Computed values

Compound, Symmetry, Case, Method, Remark, Result, observed
MgZnO2, "P-4m2, tetragonal", -, PBE, -, reciprocal of the direction-averaged inverse hole effective mass 0.814 m_e, -
Sn2Ge3Si3, Pm, +2.4% biaxial strain in the (001) plane, GFN1-xTB (tight binding), -, strain-induced change in total energy 9.694 meV/atom; average in-plane stress (tensile positive) 2.483 GPa, -
In2GaAlSb4, "Pmm2, orthorhombic", -1% uniaxial strain along [010], MACE-MPA-0 (machine-learned potential), -, average volume per atom 32.7 Å^3/atom, -
CsCuO2, Cmcm, "+1.5% biaxial strain in the (001) plane, other dimensions held", PBE, doubtful, reciprocal of the direction-averaged inverse hole effective mass 3.880 m_e, -
Nb4TaN5, R-3m, -, SCAN, -, DOS within ~0.2 eV of EF 0.433 states/eV per atom, -
Mn2Al2PbSn, P4mm, -, MS2, -, net spin moment 0.57 Bohr magnetons per atom, -
InAl3Sb4, "Pmm2, orthorhombic", -, PBEsol, -, average volume per atom 28.8 Å^3/atom, -
HfZrW2P4, "Pmm2, orthorhombic", -0.75% biaxial strain in the (010) plane, PBE, -, average volume per atom 16.2 Å^3/atom, -
AlTaO4, Pbcn, -1.6% biaxial strain in the (010) plane, PBEsol, -, strain-induced change in total energy 7.264 meV/atom; average in-plane stress (tensile positive) -7.331 GPa, -
InGaN2, "P3m1, trigonal", -1.2% uniaxial strain along [0001], LDA, -, calculated minimum direct band gap 0.417 eV, "In0.5Ga0.5N (alloy, wurtzite, P63mc): band gap = 1.75 eV (film, 295 K, optical absorption)"
TiWN2, "P-6m2, hexagonal", at 4 GPa, PBEsol, -, average volume per atom 9.5 Å^3/atom, -
NaLaHf2O6, Amm2, at 2 GPa, PBEsol, -, electron effective mass 0.76 m_e, -
SnSi7C8, R3m, -0.5% biaxial strain in the (0001) plane, PBE, -, electron effective mass 0.45 m_e, -
ferroelectric LiNbO3, R3c, -, PBEsol, -, average volume per atom 10.5 Å^3/atom, volume = 10.55 Å³/atom (diffraction)
W2MoS6, -, sheet, r²SCAN, -, reciprocal of the direction-averaged inverse hole effective mass 0.456 m_e, -
zinc-blende ZnSe, -, -, r²SCAN+D3(BJ), -, average volume per atom 22.2 Å^3/atom, volume = 22.55 Å³/atom (diffraction)
Tl4Ga4Se6TeS, "Amm2, orthorhombic", -, PBEsol, doubtful: it includes the strain energy of another functional's geometry, ΔHf -0.49 eV per atom, -
Al2AsPO8, "P222, orthorhombic", -0.8% biaxial strain in the (100) plane, PBE+D3(BJ), -, average volume per atom 14.4 Å^3/atom, -
Sc6MgCdC2, "Fm-3m, cubic", +1.5% biaxial strain in the (001) plane, PBE, -, DOS within ~0.2 eV of EF 1.240 states/eV per atom; average in-plane stress (tensile positive) 2.133 GPa, -
Li3AuBr4, "I4/mmm, tetragonal", -, PBE+D3, doubtful: it includes the strain energy of another functional's geometry, ΔHf -1.26 eV per atom, -
ZnTe5, "Pmna, orthorhombic", on the lattice of CdTe5, optB88-vdW, doubtful, DOS within ~0.4 eV of EF 0.545 states/eV per atom, -
GST124, -, "2D sheet, +1.5% biaxial strain in its plane", PBE, doubtful, electron affinity χ 5.06 eV, -
CuPt-ordered GaAlAs2, R3m, -1.5% uniaxial strain along [0001], GFN1-xTB (tight binding), -, average volume per atom 22.7 Å^3/atom, -
SnSi4C5, "P3m1, trigonal", -1.2% biaxial strain in the (0001) plane, HSE06, -, calculated minimum direct band gap 3.129 eV, -